First-principles data

[DFT-PBE] GaAlO3(10-11) surface (#148), t_film = 4.1 Å: electron affinity = 3.74 eV
[DFT-PBE] 2H-LiNbS2(11-20) surface (#194), t_film = 8.4 Å: ⟨dNN⟩ = 2.449 Å, separation of the film's two opposite outermost atomic planes = 6.996 Å, shortest interatomic distance d_min = 2.379 Å
[PET-MAD-S 1.6 (machine-learned potential)] Ta2NbN3 (#190): G_VRH = 169.4 GPa, E_Hill = 420.4 GPa, C11 = 475.5 GPa, C12 = 207.8 GPa, C13 = 117.1 GPa, C33 = 602.6 GPa
[PBE+D3(BJ)] Sn2S3Te (P3m1), Sb substituting for Te, 1 in 4: substitution energy = 0.07 eV
[DFT-PBE] Hg3AsSe3SI (#186), Se_Hg× center, calculated in a cell of 36 atoms: average outward breathing displacement of the defect's nearest neighbours = -0.004 Å, largest host-atom relaxation distance = 1.025 Å
[DFT-PBE] aluminum (Al), (311)-oriented film, thickness t ≈ 11 Å: electronic DOS in a window of about ±0.2 eV centered on the Fermi energy = 0.425 states/eV per atom
[r2SCAN+rVV10] Ge2Sb4Se3Te5 (#8), free-standing 2D crystal, 1 layer thick (remark: doubtful): E_vac − E_VBM = 5.90 eV
[DFT-PBE] Zn3SSe2 (P3m1), neutral Zn vacancy (next to 1 S and 3 Se), 24-atom cell, from the pure elements: ΔEf = 3.22 eV
[PBE+D3(BJ)] BiSbSTe2 (#160), free-standing 2D crystal, 1 layer thick: theoretical lowest direct band-gap energy E_dir = 0.965 eV
[r2SCANh] K2ClBr (R-3m), Se substituting for Cl, 14.3% Se: theoretical largest Eg near the Fermi energy = 3.424 eV, theoretical occupied-unoccupied gap = 1.600 eV, total spin moment ms of the cell = 1 μ_B, maximum local spin moment = 0.517 μ_B
[DFT-PBEsol] TaNSe(0 0 1) surface (#14), t_film = 8.4 Å: vacuum work function = 5.63 eV
[DFT-PBE] GeSi3(11-20) surface (#156), 7.8 Å slab, dangling bonds saturated with H: nucleus-to-nucleus film thickness excluding hydrogen atoms = 5.862 Å, smallest separation between two non-hydrogen atoms = 2.358 Å
[DFT-PBEsol] Hf4SnGeSi2O16 (#115), V_O× center (site 1 of 4), 24-atom supercell, elemental reference states (remark: doubtful: it includes the strain energy of another functional's geometry): ΔEf = 5.60 eV
[DFT (LDA)] alpha-cristobalite silicon dioxide (#92): V/N = 14.1 Å³ per atom; vs experimental value: volume 14.35 Å³/atom (diffraction)
[DFT (LDA)] Na2Au (#140), Ag_Na center, 1 of 16 replaced: cell parameter a = 7.048 Å, cell parameter along the c axis = 5.444 Å, mean distance between the dopant and its 15 nearest neighbours = 3.332 Å, ΔV/V (per-atom volumes) = -2.693 %
[DFT (r2SCAN)] scandium aluminate (ScAlO3) (#161): ΔEf = -3.58 eV atom⁻¹
[HSE06@PBE] Mg2CdSe2S (#36): theoretical Eg = 3.04 eV
[DFT (r2SCAN)] cobalt aluminum oxide (CoAl2O4) (#227), V_O× center, 56-atom supercell, elemental reference states: ΔEf = 6.43 eV
[DFT-PBEsol] ThFe2CSi (Cmcm), neutral Si vacancy, 30-atom cell (remark: doubtful): electronic DOS in a window of about ±0.4 eV centered on the Fermi energy = 0.789 states/eV per atom, spin polarization near the Fermi level = -5.61 %, total spin moment ms of the cell = 3.5 μ_B, maximum local spin moment = 1.066 μ_B
[hybrid DFT (HSE06)] lithium metaaluminate (LiAlO2) (#92), Co_Al center, 1 of 8 replaced: theoretical occupied-unoccupied gap = 3.602 eV, total spin moment ms of the cell = 4 μ_B, maximum local spin moment = 2.930 μ_B
[LAK] CdHgS2(11-20) surface (#160), t_film = 8.3 Å: theoretical Eg = 1.64 eV
[BLYP] Cu3Sn(0001) surface (#194), t_film = 8.4 Å (remark: doubtful: it includes the strain energy of another functional's geometry): surface formation energy = 0.24 J/m²
[DFT (LDA)] indium(I) iodide (InI) (#63), (1 0 0) slab, t_film = 4.7 Å: electron affinity = 3.68 eV
[revPBE] Y3AlO6(0 1 0) surface (#8), t_film = 6.9 Å (remark: doubtful: it includes the strain energy of another functional's geometry): surface formation energy = 0.61 J/m²
[r2SCAN+D3(BJ)] yttrium monobromide (YBr) (#164), free-standing 2D crystal, 1 layer thick: electronic DOS in a window of about ±0.2 eV centered on the Fermi energy = 1.379 states/eV per atom
[DFT (r2SCAN)] Y2ScInAl8N12 (#8): mean interatomic distance between scandium and its 4 nearest neighbouring atoms = 2.145 Å, mean interatomic distance between indium and its 4 nearest neighbouring atoms = 2.199 Å
[PBE+D3(BJ)] BeAlB(1 1 0) surface (#216), t_film = 5.2 Å: vacuum work function = 4.63 eV
[revTPSS] La2YS3 (Immm) (remark: doubtful: it includes the strain energy of another functional's geometry): alloy formation enthalpy from the Fm-3m parent compounds LaS and YS = 13.48 meV per atom
[SevenNet-l3i5 (machine-learned potential)] Pt2GeSi(0 1 0) surface (#11), t_film = 7.3 Å: surface formation energy = 1.05 J/m²
[PBEsol+D3] GeSiO4(0 0 1) surface (#4), t_film = 7.0 Å (remark: doubtful: it includes the strain energy of another functional's geometry): surface formation energy = 1.70 J/m²
[DFT-PBE] YSc2AlN4 (Cmmm): ΔEf = -1.56 eV atom⁻¹
[PBE+U] manganese molybdate (MnMoO4) (#13) (remark: not the ground state; doubtful: the moment doesn't fit the electron count, so bands are partly filled on this k-mesh): maximum local spin moment = 3.204 μ_B